At the HSE06 level, orthorhombic NaAgNb2O6 (No. 26) shows a computed least direct gap of 3.47 eV.
According to r²SCAN, tetragonal K2AgPS4 (No. 82) has a computed least direct gap of 2.94 eV.
According to HSE06, tetragonal TlTaO2I2 (No. 123) has a computed least direct gap of 2.44 eV.
According to HSE06, monoclinic Li4TiGeO6 (No. 15) has a computed least direct gap of 4.96 eV.
According to r2SCAN+rVV10, orthorhombic KCaI2Br (No. 63) has a computed least direct gap of 4.22 eV.
At the HSE06 level, KScOF2 (P4/mmm) shows a computed least direct gap of 5.61 eV.
At the HSE06 level, hexagonal Al3BC (No. 194) shows a computed least direct gap of 2.35 eV.
At the HSE06 level, rhombohedral NaVN2 (No. 166) shows a computed least direct gap of 0.27 eV.
At the HSE06+D3 level, hexagonal NaLiCO3 (No. 176) shows a computed least direct gap of 7.07 eV and a density of 2.37 g/cm³.
Experiment gives SrTaO2N (I4/mcm) a band gap of 2.1 eV and a band gap of 2.1 eV (tetragonal perovskite, powder, diffuse reflectance). According to HSE06, perovskite SrTaO2N (No. 140) has a computed least direct gap of 2.04 eV, a computed band gap with spin-orbit coupling of 1.92 eV, a density of 8.11 g/cm³ and an energy above competing phases of 49 meV/atom.
Experimentally, LuRhO3 (Pnma) has a band gap of 2.2 eV (perovskite, approximate value). At the HSE06 level, LuRhO3 perovskite shows a computed least direct gap of 2.81 eV and a density of 9.82 g/cm³.
When SbI3 (R-3) is measured, the band gap is 2.3 eV. At the HSE06 level, monoclinic SbI3 (No. 9) shows a computed least direct gap of 2.07 eV.
According to r2SCAN+rVV10, rhombohedral Rb2NaBiCl6 (No. 148) has a computed least direct gap of 4.30 eV.
At the HSE06+D3 level, orthorhombic CdIBr (No. 31) shows a computed least direct gap of 2.76 eV, a density of 5.67 g/cm³ and an energy above competing phases of 37 meV/atom.
According to HSE06, orthorhombic TiP2Se2S4 (No. 43) has a computed least direct gap of 2.17 eV.
Experiment gives BiNbO4 (phase not stated) a band gap of 2.6 eV and a density of 7.297 g/cm³ (from XRD lattice parameters). Experiment gives BiNbO4 (P-1) an optical gap of 3.36 eV (at an unstated temperature, by diffuse reflectance, on a polycrystal). At the HSE06 level, BiNbO4 (P2/c) shows a computed least direct gap of 3.34 eV, a computed band gap with spin-orbit coupling of 3.08 eV, a density of 7.70 g/cm³ and an energy above competing phases of 26 meV/atom.
At the HSE06 level, trigonal ordered AlI1.5Br1.5 (No. 157) shows a computed least direct gap of 3.04 eV.
According to HSE06, Ac2MgO4 (I4/mmm) has a computed least direct gap of 4.07 eV, a density of 8.85 g/cm³ and an energy above competing phases of 25 meV/atom.
At the r2SCAN+rVV10 level, cubic Cs2AuScI6 (No. 225) shows a computed least direct gap of 1.89 eV.
According to HSE06, LiGaGe2O6 (R3) has a computed least direct gap of 5.18 eV, a density of 5.68 g/cm³ and an energy above competing phases of 56 meV/atom.
According to HSE06, thortveitite-type Mg2As2O7 has a computed least direct gap of 5.56 eV.
At the HSE06 level, VO(AsO4) (P4/n) shows a computed least direct gap of 3.91 eV.
At the HSE06 level, trigonal Ge3TeI2Br2 (No. 164) shows a computed least direct gap of 1.85 eV.
According to HSE06, orthorhombic RhOF (No. 31) has a computed least direct gap of 2.26 eV.